First-principles data

* RuCo<sub>2</sub>Sr<sub>5</sub>O<sub>10</sub> [No. 139]: PBE+U lattice constant a 5.218 angstrom, unit cell dimension c 18.46 angstrom
* ordered Mg<sub>0.5</sub>Cd<sub>0.5</sub>S<sub>0.5</sub>Se<sub>0.5</sub> [No. 160]: DFT-PBEsol lattice constant a 3.840 angstrom, unit cell dimension c 18.78 angstrom, theoretical density 5.146 g/cm3, average nearest-neighbour interatomic distance 2.678 angstrom
* In<sub>3</sub>NPAs [No. 156], (0001) biaxial strain, ε = +4.5%: DFT-PBE lattice constant a 4.226 angstrom, unit cell dimension c 9.803 angstrom, theoretical density 5.086 g/cm3, average nearest-neighbour interatomic distance 2.437 angstrom, minimum first-shell coordination distance d<sub>min</sub> of In 2.185 angstrom, d<sub>max</sub> from In to its first coordination shell 2.675 angstrom
* NbSSe [No. 156], (0001) biaxial strain, ε = +0.8%: PBE+D3(BJ) lattice constant a 3.384 angstrom, unit cell dimension c 23.58 angstrom, theoretical density 5.791 g/cm3, average nearest-neighbour interatomic distance 2.522 angstrom, minimum first-shell coordination distance d<sub>min</sub> of S 2.465 angstrom, d<sub>max</sub> from S to its first coordination shell 2.483 angstrom
* ZrBr<sub>3</sub> [No. 193], (11-20) biaxial strain, ε = +2.4%: r2SCAN+D3(BJ) lattice constant a 6.874 angstrom, unit cell dimension c 6.352 angstrom, theoretical density 4.300 g/cm3, average nearest-neighbour interatomic distance 2.703 angstrom, minimum first-shell coordination distance d<sub>min</sub> of Zr 2.701 angstrom, d<sub>max</sub> from Zr to its first coordination shell 2.705 angstrom [experimental value: unstrained ZrBr3 (P63/mcm): a = 6.728, c = 6.299 Å (single crystal, X-ray diffraction); unstrained ZrBr3 (hexagonal, P63/mcm): density = 4.52 g/cm³]
* NiCo<sub>8</sub>Fe<sub>2</sub>Mn [No. 35]: DFT-PBE lattice constant a 3.543 angstrom, cell parameter along the b axis 10.63 angstrom, unit cell dimension c 7.132 angstrom, theoretical density 8.618 g/cm3, average nearest-neighbour interatomic distance 2.463 angstrom, minimum first-shell coordination distance d<sub>min</sub> of Mn 2.534 angstrom
* CdPbSSe [No. 156]: DFT-PBEsol lattice constant a 4.316 angstrom, unit cell dimension c 7.709 angstrom, theoretical density 5.749 g/cm3, average nearest-neighbour interatomic distance 2.624 angstrom
* Ti3Nb2N5 [R-3m]: DFT-PBE lattice constant a 3.041 angstrom, unit cell dimension c 37.76 angstrom, theoretical density 6.582 g/cm3, average nearest-neighbour interatomic distance 2.149 angstrom
* Zn5Sb [R32]: DFT-PBE lattice constant a 4.490 angstrom, unit cell dimension c 20.49 angstrom, theoretical density 6.248 g/cm3, average nearest-neighbour interatomic distance 2.670 angstrom
* VNbP<sub>2</sub> [No. 44], (001) biaxial strain, ε = -1.5%: DFT-PBE lattice constant a 3.196 angstrom, cell parameter along the b axis 3.238 angstrom, unit cell dimension c 11.21 angstrom, theoretical density 5.890 g/cm3, average nearest-neighbour interatomic distance 2.432 angstrom, minimum first-shell coordination distance d<sub>min</sub> of V 2.401 angstrom
* Ni<sub>2</sub>YB [No. 180]: DFT-PBE lattice constant a 5.091 angstrom, unit cell dimension c 7.240 angstrom
* BiAgCs<sub>2</sub>Br<sub>6</sub> double perovskite, -2.25% strain applied along the [111] axis: DFT-PBEsol lattice constant a 11.17 angstrom, theoretical density 5.065 g/cm3, average nearest-neighbour interatomic distance 2.987 angstrom, minimum first-shell coordination distance d<sub>min</sub> of Bi 2.838 angstrom, d<sub>max</sub> from Bi to its first coordination shell 2.838 angstrom, mean strain normal to the load axis 0.864 % [experimental value: unstrained BiAgCs2Br6 (Fm-3m): a = 11.29 Å (293 K, powder X-ray diffraction)]
* ordered Hf<sub>0.5</sub>Ti<sub>0.5</sub>GeSi [No. 22], (001) biaxial strain, ε = +1.2%: DFT-PBE lattice constant a 5.105 angstrom, cell parameter along the b axis 8.731 angstrom, unit cell dimension c 8.867 angstrom, theoretical density 7.191 g/cm3, average nearest-neighbour interatomic distance 2.650 angstrom, minimum first-shell coordination distance d<sub>min</sub> of Hf 2.673 angstrom
* SnSi<sub>5</sub>Ge<sub>6</sub> [No. 8]: DFT-PBE lattice constant a 13.35 angstrom, cell parameter along the b axis 4.022 angstrom, unit cell dimension c 11.41 angstrom, theoretical density 4.167 g/cm3, average nearest-neighbour interatomic distance 2.434 angstrom, interaxial angle β in the conventional cell 115.3 deg
* CaP<sub>2</sub>Cr<sub>2</sub>O<sub>8</sub> [No. 148]: PBE+U lattice constant a 4.972 angstrom, unit cell dimension c 21.07 angstrom
* ordered Mg<sub>2</sub>Zr<sub>0.5</sub>Ti<sub>0.5</sub>O<sub>4</sub> [No. 12], +3% strain applied along the [001] axis: DFT-PBEsol lattice constant a 10.50 angstrom, cell parameter along the b axis 5.988 angstrom, unit cell dimension c 6.317 angstrom, theoretical density 3.798 g/cm3, average nearest-neighbour interatomic distance 1.996 angstrom, minimum first-shell coordination distance d<sub>min</sub> of O 1.936 angstrom
* rutile VO2 [P42/mnm]: DFT (LDA) lattice constant a 4.534 angstrom, unit cell dimension c 2.722 angstrom, theoretical density 4.921 g/cm3, average nearest-neighbour interatomic distance 1.884 angstrom [experimental value: a = 4.55, c = 2.86 Å (rutile, high-temperature phase, above 68 C), density = 4.65 g/cm³ (tetragonal, theoretical density)]
* Al<sub>2</sub>FeRu [No. 123], pressurized to 6 GPa: DFT-PBE lattice constant a 2.924 angstrom, unit cell dimension c 5.828 angstrom, theoretical density 7.026 g/cm3, average nearest-neighbour interatomic distance 2.516 angstrom, minimum first-shell coordination distance d<sub>min</sub> of Fe 2.501 angstrom, d<sub>max</sub> from Fe to its first coordination shell 2.501 angstrom
* Mn<sub>5</sub>C<sub>2</sub> [No. 15], (001) biaxial strain, ε = +1.5%: DFT-PBEsol lattice constant a 11.61 angstrom, cell parameter along the b axis 4.503 angstrom, unit cell dimension c 4.830 angstrom, theoretical density 7.923 g/cm3, average nearest-neighbour interatomic distance 1.962 angstrom, minimum first-shell coordination distance d<sub>min</sub> of C 1.953 angstrom [experimental value: Mn5C2 (C2/c): a = 11.672, b = 4.586, c = 5.097 Å (298 K, neutron powder diffraction, on the paper's own axes); unstrained Mn5C2 (C2/c): density = 7.36 g/cm³ (X-ray)]
* BiTeCl [No. 186]: r2SCAN+D3(BJ) lattice constant a 4.262 angstrom, unit cell dimension c 12.64 angstrom, theoretical density 6.215 g/cm3, average nearest-neighbour interatomic distance 2.987 angstrom [experimental value: a = 4.241 Å]
* Pb2Hg3S5 [I-4m2], -1% biaxial strain in the (001) plane: DFT-PBEsol lattice constant a 4.230 angstrom, unit cell dimension c 31.95 angstrom, theoretical density 6.833 g/cm3, average nearest-neighbour interatomic distance 2.630 angstrom, minimum first-shell coordination distance d<sub>min</sub> of Hg 2.554 angstrom, d<sub>max</sub> from Hg to its first coordination shell 2.555 angstrom
* ordered InGa<sub>0.5</sub>Al<sub>0.5</sub>Se<sub>3</sub> [No. 146]: DFT-PBE lattice constant a 6.749 angstrom, unit cell dimension c 18.35 angstrom, theoretical density 5.506 g/cm3, average nearest-neighbour interatomic distance 2.612 angstrom, minimum first-shell coordination distance d<sub>min</sub> of In 2.701 angstrom, d<sub>max</sub> from In to its first coordination shell 2.925 angstrom
* K<sub>2</sub>Ge<sub>2</sub>Se<sub>5</sub> [No. 11]: DFT-PBE lattice constant a 10.05 angstrom, cell parameter along the b axis 12.02 angstrom, unit cell dimension c 10.32 angstrom, theoretical density 3.294 g/cm3, average nearest-neighbour interatomic distance 2.568 angstrom, interaxial angle β in the conventional cell 90.87 deg [experimental value: a = 10.202, b = 11.544, c = 9.806 Å (on the paper's own axes); K2Ge2Se5 (monoclinic, second modification): density = 3.669 g/cm³ (100 K, X-ray density)]
* ordered Sn<sub>0.2</sub>Si<sub>0.8</sub>C [No. 156], (11-20) biaxial strain, ε = +0.5%: DFT-PBE lattice constant a 3.204 angstrom, unit cell dimension c 13.21 angstrom, theoretical density 4.132 g/cm3, average nearest-neighbour interatomic distance 1.915 angstrom, minimum first-shell coordination distance d<sub>min</sub> of Sn 2.072 angstrom, d<sub>max</sub> from Sn to its first coordination shell 2.225 angstrom
* Ni10TmGe2 [P4/nmm]: DFT-PBE lattice constant a 8.220 angstrom, unit cell dimension c 4.746 angstrom
* Al<sub>6</sub>Fe<sub>6</sub>Tb [No. 71]: DFT-PBE lattice constant a 4.989 angstrom, cell parameter along the b axis 8.513 angstrom, unit cell dimension c 8.637 angstrom
* Ge2Si5C5 [P3m1], at 0.5 GPa: r2SCAN+rVV10 lattice constant a 2.964 angstrom, unit cell dimension c 19.56 angstrom, theoretical density 3.857 g/cm3, average nearest-neighbour interatomic distance 1.909 angstrom, minimum first-shell coordination distance d<sub>min</sub> of C 1.784 angstrom, d<sub>max</sub> from C to its first coordination shell 2.061 angstrom
* AlGaZn<sub>3</sub>O<sub>6</sub> [No. 160], +1.5% strain applied along the [0001] axis: DFT-PBEsol lattice constant a 3.144 angstrom, unit cell dimension c 42.19 angstrom, theoretical density 5.364 g/cm3, average nearest-neighbour interatomic distance 1.944 angstrom, minimum first-shell coordination distance d<sub>min</sub> of O 1.815 angstrom, d<sub>max</sub> from O to its first coordination shell 2.044 angstrom
* WTa [No. 65], -1.5% strain applied along the [001] axis: DFT-PBE lattice constant a 3.258 angstrom, cell parameter along the b axis 4.641 angstrom, unit cell dimension c 4.487 angstrom, theoretical density 17.86 g/cm3, average nearest-neighbour interatomic distance 2.773 angstrom, minimum first-shell coordination distance d<sub>min</sub> of Ta 2.773 angstrom
* SnCuAg<sub>2</sub> [No. 25]: DFT-PBEsol lattice constant a 4.594 angstrom, cell parameter along the b axis 5.900 angstrom, unit cell dimension c 4.964 angstrom, theoretical density 9.824 g/cm3, average nearest-neighbour interatomic distance 2.816 angstrom
* WMoO<sub>5</sub> [No. 107], pressurized to 8 GPa: DFT-PBE lattice constant a 5.246 angstrom, unit cell dimension c 8.600 angstrom, theoretical density 5.049 g/cm3, average nearest-neighbour interatomic distance 1.854 angstrom, Mo-site bond length averaged over the 5 nearest neighbours 1.875 angstrom
* Pb2TiSnO6 [Pmm2]: DFT (LDA) lattice constant a 3.954 angstrom, cell parameter along the b axis 7.861 angstrom, unit cell dimension c 4.077 angstrom, theoretical density 8.871 g/cm3, average nearest-neighbour interatomic distance 2.029 angstrom